rocksalt lithium hydride, uniaxial strain ∥ [111]: +2%, transverse dimensions constant by DFT (LDA) -> static dielectric constant ε0 15 [experiment: unstrained LiH (Fm-3m): static permittivity 12.9]
ScGaB2N4 (Cm), at the lattice parameters of GaAlB2N4 by DFT (PBEsol) -> static dielectric constant ε0 13
w-boron nitride by DFT (PBE) -> static dielectric constant ε0 7 [experiment: BN (phase not stated): static permittivity 4.1 (298 K)]
KNaSbNbO6 (F-43m), (110) plane strained biaxially by +3% by DFT (PBE) -> static dielectric constant ε0 69
zincblende silicon carbide, (111) plane strained biaxially by +1% by DFT (PBEsol) -> static dielectric constant ε0 11 [experiment: unstrained SiC (3C, F-43m): static permittivity 10]
trirutile lithium hexafluorotitanate, uniaxially strained by -1% along [100] by DFT (PBE) -> static dielectric constant ε0 11
Al2ScInN4 (P3m1) by DFT (PBE) -> static dielectric constant ε0 11